Calculated properties

formula & space group & system & functional & remark & result & experiment \\
\hline
monoclinic Nb$_{2}$Ta$_{2}$Ti & C2/m & (110) facet, 4.3-Å-thick slab & GGA-PBEsol & - & work function φ 4.20 eV & - \\
orthorhombic ordered Mg$_{0.4}$Cd$_{0.6}$Se$_{0.2}$S$_{0.2}$Te$_{0.6}$ & C222$_{1}$ & - & SevenNet-0 (machine-learned potential) & - & v$_{t}$ (polycrystal) 1.638 km s⁻¹; Debye temperature (elastic) 172.9 K & - \\
breathing pyrochlore Cr$_{4}$CuGaS$_{8}$ & - & neutral copper-on-sulfur antisite (CuS) (next to 3 Cr and 1 Cu), 28-atom cell, μ$_{i}$ = μ$_{i}$(pure element) & r²SCAN+rVV10 & not the ground state; doubtful: it includes the strain energy of another functional's geometry & formation energy E$_{f}$ 4.12 eV & - \\
rhombohedral NOZr$_{6}$ & R32 & - & GGA-PBEsol & - & electronic density of states near the Fermi level (within about 0.4 eV) 0.742 states/eV per atom & - \\
I$_{4}$InLiO$_{12}$ & - & 2D sheet & r²SCAN & - & a-axis length 4.845 Å; cell length b 6.512 Å; thickness between the outermost atoms 7.026 Å & - \\
orthorhombic FeLiN & Pmn2$_{1}$ & (100) facet, 5.7-Å-thick slab & LDA & - & magnetic moment 0.30 Bohr magnetons per atom & - \\
cubic Al$_{2}$Fe & Fd-3m & gallium substituting for aluminum (GaAl) (14-fold site), on 1 of 16 sublattice sites & HISS & - & electronic density of states near the Fermi level (within about 0.4 eV) 0.230 states/eV per atom; spin polarization P close to the Fermi level 22.89 %; net spin magnetic moment per cell 13.44 μ_B; largest local spin magnetic moment μ$_{spin}$ 2.204 μ_B & - \\
Sr3Ca4 & I4/mmm & - & SCAN+rVV10 & - & electronic density of states near the Fermi level (within about 0.2 eV) 1.374 states/eV per atom & - \\
La6PS5 & C2/m & - & GGA-PBEsol & - & electronic density of states near the Fermi level (within about 0.4 eV) 0.497 states/eV per atom; G$_{Hill}$ 45.01 GPa; Hill-averaged Young's modulus 115.3 GPa; ν$_{VRH}$ 0.280; v$_{L}$ (polycrystal) 5.084 km s⁻¹; v$_{t}$ (polycrystal) 2.808 km s⁻¹ & - \\
trigonal B$_{2}$BaBe$_{2}$F$_{2}$O$_{6}$Zn & P-3 & nitrogen substituting for oxygen (NO), doped with 16.7% nitrogen & r²SCAN & - & calculated E$_{LUMO}$ − E$_{HOMO}$ 1.471 eV & - \\
trigonal ordered Ga$_{0.625}$Al$_{0.375}$Te$_{0.125}$Se$_{0.875}$ & P3m1 & - & MACE-MPA-0+D3(BJ) (machine-learned potential) & - & formation enthalpy -0.59 eV atom⁻¹ & - \\
monoclinic CoCu$_{4}$In$_{6}$Ir & C2/m & - & r²SCAN+rVV10 & - & electronic density of states near the Fermi level (within about 0.4 eV) 0.333 states/eV per atom & - \\
cubic CoCr$_{4}$InSe$_{8}$ & F-43m & neutral copper interstitial ($\mathrm{Cu_{i}}$), cell size N$_{atoms}$ = 28 & HSE & - & electronic density of states near the Fermi level (within about 0.4 eV) 0.160 states/eV per atom; spin polarization P close to the Fermi level 86.18 %; net spin magnetic moment per cell 20.84 μ_B; largest local spin magnetic moment μ$_{spin}$ 3.407 μ_B & - \\
SrMnPdAs2 & I-4m2 & (100) surface, 4.2 Å film & PBEsol+DMFT & - & maximum dynamically screened moment of a d shell in the paramagnetic state 3.432 μ_B; maximum instantaneous local moment of a d shell 3.599 μ_B & - \\
tetragonal Al$_{5}$Ti$_{2}$ & I4/mmm & neutral titanium vacancy defect (VTi), in the titanium-rich limit, using a cell of 35 atoms & PET-OMAD-S (machine-learned potential) & - & formation energy E$_{f}$ 2.05 eV & - \\
triclinic ordered SnPtS$_{0.5}$Se$_{3.5}$ & P1 & - & r²SCAN+rVV10 & - & a-axis length 5.786 Å; cell length b 7.491 Å; cell parameter along the c axis 7.491 Å & - \\
orthorhombic InSbSe$_{3}$ & Cmc2$_{1}$ & 2D sheet, 2 monolayers & LDA & - & calculated min. direct gap 0.950 eV & bulk InSbSe3 (Pnma): band gap 0.92 eV (optical measurement) \\
orthorhombic S$_{4}$TaW & Pmmn & 2D sheet, thickness 1 layer & r²SCAN+D3(BJ)+SOC & - & work function φ 5.98 eV & - \\
trigonal Al$_{6}$Cu$_{3}$Sr$_{2}$ & P31m & neutral aluminum-on-copper antisite (AlCu), 33-atom cell, μ$_{i}$ = μ$_{i}$(pure element) & r²SCAN+rVV10 & - & formation energy E$_{f}$ 0.06 eV & - \\
kotulskite (PdTe) & P63/mmc & Ir substituting for Pd, 1 in 16 & r²SCAN & - & substitution energy E$_{sub}$ 0.70 eV & - \\
Pd2In3 & P-3m1 & Fe substituting for Pd, 1 in 12 & HSE & - & substitution energy E$_{sub}$ 1.98 eV & - \\
hexagonal CaCu$_{3}$Mg$_{3}$ & P6$_{3}$/m & (0001) facet, 6.3-Å-thick slab & r²SCAN+D3(BJ)-ATM & - & work function φ 3.63 eV & - \\
tetragonal ordered Zr$_{0.5}$Ti$_{1.5}$Ru & P4/mmm & - & MS-B86bl & - & electronic density of states near the Fermi level (within about 0.4 eV) 0.733 states/eV per atom & - \\
WTiO4 & P21212 & - & PBEsol+DMFT & - & maximum dynamically screened moment of a d shell in the paramagnetic state 0.095 μ_B; maximum instantaneous local moment of a d shell 1.203 μ_B; quasiparticle mass enhancement 1/Z 1.075 & - \\